First-principles data

compound  symmetry  system  theory  result  experiment
GeInN4P  I-4, no. 82  -  r²SCAN  magnetization M 0.00 μ_B/atom  -
CoNi7  P4/mmm, no. 123  -  PBE  volume per atom 10.9 Å^3/atom  -
Rb2SeBr6  Fm-3m  -  rev-vdW-DF2  volume per atom 32.1 Å^3/atom  -
BaNi3O4  C2/c, no. 15  -  r²SCAN+U  D_calc 6.19 g/cm³; formation energy with respect to competing phases 192 meV atom⁻¹  -
O9Os3Tl  P6mm, no. 183  -  r²SCAN  volume per atom 13.2 Å^3/atom  -
MnO3V  P-1, no. 2  -  r²SCAN+rVV10  formation energy -2.45 eV per atom  -
LiBi  P4/mmm  no spin  r²SCAN  D_calc 7.50 g/cm³; E_coh per atom 2.33 eV per atom; N(EF) 0.31 per eV per atom  LiBi (tetragonal, P4/mmm): density = 7.43 g/cm³ (X-ray)
IrTa3S6  P6322  -  r²SCAN  magnetization M 0.00 μ_B/atom  -
HK3S  P2_1/m, no. 11  -  r²SCAN  clamped-ion permittivity ε∞ computed with the r2SCAN functional 2.88  -
CoMn2  Pnma, no. 62  -  r²SCAN  D_calc 7.46 g/cm³; E_coh per atom 3.82 eV per atom; N(EF) 0.19 per eV per atom  -
C5H7S2Cl  C2/c, no. 15  -  r²SCAN+D4  magnetization M 0.00 μ_B/atom  -
CaPdAs  P-6m2  no spin  r²SCAN  volume per atom 21.2 Å^3/atom  -
CuPdPtS3  Imm2, no. 44  compare: mixture  RPBE against the same mixture  E_RPBE(compound) − E_RPBE(competing-phase mixture) 7 meV atom⁻¹  -
CNTaZn  P6_3mc, no. 186  -  HSE06  theoretical Eg^dir 1.42 eV  -
cubic BaF2  Fm-3m, no. 225  start: HSE06  GW (G0W0@HSE06)  theoretical energy band gap 11.04 eV  band gap = 10.5 eV
ilmenite-type TlSbO3  R-3  -  r²SCAN+rVV10  modulus of elasticity in shear 26 GPa; elastic modulus (E) 65 GPa  -
orthorhombic CeO4Ta  -  -  HSE06  theoretical Eg^dir 2.98 eV  -
AsF6Li3  C2/m, no. 12  -  a learned potential, on a structure that the potential relaxed and DFT didn't  equilibrium volume V0 from ML force field relaxation only (no DFT relaxation) 11.30 Å^3/atom; ΔEf with both energy and relaxation from an ML potential instead of DFT -2.789 eV per atom; ML-potential decomposition energy (negative if stable, structure relaxed by the potential and not by DFT) 44 meV atom⁻¹  -
BiClHgS2  P2_1/m, no. 11  -  LDA  volume per atom 24.8 Å^3/atom  -
Y2WOs3  P63/mmc  -  PBE  magnetization M 0.00 μ_B/atom  -
FeMo2O4(SO4)2  P-1  -  r²SCAN  theoretical energy band gap 0.19 eV  -
In2Mn2Pt3  Cmm2, no. 35  -  r²SCAN  volume per atom 18.0 Å^3/atom  -
Ca2MnFe2O8  C2  -  r²SCAN  formation energy -2.21 eV per atom  -
Na2Mg3Cl8  R-3m  no spin  r²SCAN+rVV10  volume per atom 22.9 Å^3/atom  -